First-principles data

r2SCAN+rVV10 predicts that Ni3Al (No. 225) has a volume per atom of 11 Å^3/atom.
r2SCAN+D3(BJ) gives K2CaSnO4 (No. 10) a volume per atom of 15 Å^3/atom.
In experiments on unstrained BN (F-43m), the volume is 5.91 Å³/atom (diffraction). PET-OMAD-S (machine-learned potential) predicts that zincblende BN (+0.5% biaxial strain in the (111) plane) has a volume per atom of 6 Å^3/atom.
DFT-HSE06 predicts that CsKCd2SPo2 (No. 8) has a volume per atom of 38 Å^3/atom.
BEEF-vdW gives Sb2OSTe (No. 12) a volume per atom of 27 Å^3/atom.
DFT-PBEsol predicts that BaLa2Co (No. 160) has a volume per atom of 35 Å^3/atom.
DFT-HSE06 gives Sr2Si2As3P (No. 5) a volume per atom of 25 Å^3/atom.
Measurements on unstrained MgV2O6 (C2/m) find a volume of 11.28 Å³/atom (diffraction). r2SCANh gives MgV2O6 (No. 12) (-2.4% biaxial strain in the (010) plane) a volume per atom of 12 Å^3/atom.
Experimentally, Sc3InN (Pm-3m) has a volume of 17.60 Å³/atom (diffraction). DFT-r2SCAN predicts that inverse perovskite Sc3InN has a volume per atom of 18 Å^3/atom.
r2SCAN+SOC gives TaMo7 (No. 123) a volume per atom of 16 Å^3/atom.
PET-OMAD-S (machine-learned potential) gives MgZn5Se6 (No. 156) a volume per atom of 23 Å^3/atom.
DFT-PBEsol gives CsKRb2Li4Te4 (No. 107) a volume per atom of 31 Å^3/atom.
DFT (LDA) predicts that Pb2TeCl2 (No. 12) has a volume per atom of 29 Å^3/atom.
As measured, Ga2S3 (Cc) at ambient pressure has a volume of 21.34 Å³/atom (294 K, diffraction). DFT-PBEsol gives monoclinic Ga2S3 (No. 9) (at 4 GPa) a volume per atom of 20 Å^3/atom.
As measured, ZnTe (F-43m) has a volume of 28.08 Å³/atom (diffraction). WC predicts that ZnTe (F-43m) has a volume per atom of 29 Å^3/atom.
DFT-PBEsol predicts that AgCuIn2Te4 (I-42m) has a volume per atom of 31 Å^3/atom.
rVV10 predicts that GeSn3S7Se (No. 156) has a volume per atom of 23 Å^3/atom.
Experimentally, unstrained PdO (P42/mmc) has a volume of 12.23 Å³/atom (diffraction). MACE-MPA-0 (machine-learned potential) predicts that tetragonal PdO (+2% uniaxial strain along [001]) has a volume per atom of 13 Å^3/atom.
DFT-r2SCAN predicts that CdCu (No. 123) has a volume per atom of 16 Å^3/atom.
DFT-PBEsol gives Ta3CN2 (No. 8) a volume per atom of 11 Å^3/atom.
HISS predicts that Al6P2AsSb3 (No. 156) has a volume per atom of 25 Å^3/atom.
DFT-PBEsol gives HfPd (P21/m) a volume per atom of 18 Å^3/atom.
DFT-r2SCAN gives Sr2GeSiN4 (No. 82) a volume per atom of 14 Å^3/atom.
When NiSi (Pnma) is measured, the volume is 12.10 Å³/atom (diffraction). DFT-r2SCAN predicts that NiSi (No. 59) has a volume per atom of 11 Å^3/atom.
GFN1-xTB (tight binding) predicts that Al3BP3As (No. 25) has a volume per atom of 19 Å^3/atom.
DFT-r2SCAN predicts that TiMoPt2Al4 (No. 47) has a volume per atom of 15 Å^3/atom.
r2SCAN+rVV10 gives Ti5MoCo4 (No. 123) a volume per atom of 13 Å^3/atom.
DFT-r2SCAN gives MgCdSTe (P3m1) (+1% uniaxial strain along [0001]) a volume per atom of 29 Å^3/atom.
DFT-r2SCAN gives AgIn4 (No. 12) a volume per atom of 24 Å^3/atom.
DFT-PBEsol predicts that BeZnTe2 (No. 156) has a volume per atom of 25 Å^3/atom.
PET-OMAD-S (machine-learned potential) gives MgLi2SnTe4 (No. 82) (at 1 GPa) a volume per atom of 31 Å^3/atom.
WC predicts that Ba2CuO2F2 (I4/mmm) has a volume per atom of 16 Å^3/atom.